Calculated properties

BaSrMgP2 [No. 8] / r2SCAN / mean electronic relative permittivity: 7.199 / long-wavelength refractive index (mean over directions): 2.683
HfZr2SnO8 [P-42m] / r2SCAN+D3(BJ)-ATM (remark: doubtful: it includes the strain energy of another functional's geometry) / formation energy: -3.28 eV per atom
Zr2TiMo3N6 [No. 149] / optB86b-vdW / formation energy: -1.14 eV per atom
Hf2N2Se [P63/mmc] / r2SCAN / mean electron effective mass: 0.42 electron masses
Sr2CuZnO4 [P4/mmm], +2% biaxial strain in the (001) plane, other dimensions held / r2SCAN / computed band gap: 0.00 eV
Cd4SSe3 [No. 160], (0001) in-plane biaxial strain of -1% / HISS / computed smallest direct gap: 1.942 eV / energy relative to the unstrained cell: 1.693 meV/atom / mean in-plane stress, positive in tension: -0.988 GPa
CaLaNi [I4mm] / r2SCAN / resistivity times mean free path, ρλ (along c): 18.59 10⁻¹⁶ Ω m²
monoclinic gallium oxide / r2SCAN / shear modulus (Hill average): 76.27 GPa / Young's modulus (Hill average): 201.0 GPa / Poisson's ratio (Hill average): 0.318 / longitudinal speed of sound in a polycrystal: 6.973 km/s / transverse speed of sound in a polycrystal: 3.603 km/s / elastic Debye temperature: 546.8 K [experimental value: shear modulus 88 GPa (β, 298 K, Voigt average of measured single-crystal stiffnesses), Young's modulus 228 GPa (β, 298 K, Voigt average of measured single-crystal stiffnesses), Poisson's ratio 0.295 (β, 298 K, Voigt average of measured single-crystal stiffnesses), Debye temperature 738 K]
LaIrSi [No. 129] / LDA (remark: doubtful: the gap is so narrow that the bands may be crossed or inverted) / computed band gap: 0.02 eV [experimental value: LaIrSi (LaIrSi (ZrOS) type, P213): band gap 0 eV (a metal, no gap)]
VRh2Sn [No. 139] / r2SCAN / volume: 15.2 Å³ per atom [experimental value: volume 15.04 Å³/atom (diffraction)]
ZrTiRu [No. 107] / HSE06 / density of states within about 0.2 eV of the Fermi level: 0.716 states/eV per atom / mean Fermi velocity: 3.750 10⁵ m/s
ReFeNi [No. 156] / WC (remark: not the ground state) / computed band gap: 0.00 eV